With HSE03, we obtain for Mg2CdZn3O6 in P3m1 a calculated minimum direct energy gap of 2.779 eV. Calculations on 4H-CdI2 with LDA yield a calculated minimum direct energy gap of 2.233 eV. As measured, it has a smallest direct gap of 3.8 eV (at an unstated temperature, by optical reflectivity, on a single crystal). With GW (G0W0@PBE), we obtain for MgSnZn2O4 in P3m1 a calculated minimum direct energy gap of 1.163 eV. Calculations on ZnTe in F-43m with HSE06@PBE yield a calculated minimum direct energy gap of 1.936 eV. Experimentally, it has a band gap of 2.26 eV (bulk). With GW (G0W0@PBE), we obtain for In2SeS in P63mc (at 4 GPa) a calculated minimum direct energy gap of 1.472 eV. With r²SCAN, we obtain for ordered Hf0.75Zr0.25O2 in Cmmm (under an applied pressure of 15 GPa) a calculated minimum direct energy gap of 4.157 eV. Calculations on ordered Mg0.5Zn0.5Se in P3m1 with HSE06@PBE yield a calculated minimum direct energy gap of 2.486 eV. Calculations on SnSi2O6 in C2/c (-0.5% biaxial strain in the (100) plane) with HSE06@PBE yield a calculated minimum direct energy gap of 5.231 eV. With PBEsol, we obtain for ordered CdSe0.2Te0.8 in Imm2 a calculated minimum direct energy gap of 0.493 eV. Measurements on CdSe0.2Te0.8 (alloy, F-43m) find a band gap of 1.43 eV (photoluminescence). Calculations on SiO2 in C2/c (-0.8% uniaxial strain along [001]) with HSE06@PBE yield a calculated minimum direct energy gap of 7.534 eV. As measured, unstrained SiO2 (P42/mnm) has an optical gap of 8.75 eV (single crystal, 290 K, optical absorption threshold). With HSE06, we obtain for anti-CdCl2-type Cs2O in R-3m a calculated minimum direct energy gap of 2.525 eV. Experiment gives it a smallest direct gap of 2.2 eV (powder, 4.2 K, optical absorption). Calculations on ordered Si0.625Ge0.375 in P-43m with GW (G0W0@PBE) yield a calculated minimum direct energy gap of 0.937 eV. Calculations on Mg3ZnO4 in R-3m (-3% biaxial strain in the (0001) plane, other dimensions held) with r²SCAN yield a calculated minimum direct energy gap of 4.213 eV. With PBE, we obtain for Sr2TiSnO6 in Fm-3m (+0.5% biaxial strain in the (110) plane) a calculated minimum direct energy gap of 3.043 eV. With r²SCAN, we obtain for ordered Mg0.5Cd0.5S in P3m1 (uniaxial strain ∥ [11-20]: +3%) a calculated minimum direct energy gap of 2.341 eV. With HSE06@PBE, we obtain for ordered Ge0.5Si0.5O2 in Cmmm (under biaxial strain of +2.4% in the (001) plane) a calculated minimum direct energy gap of 4.736 eV.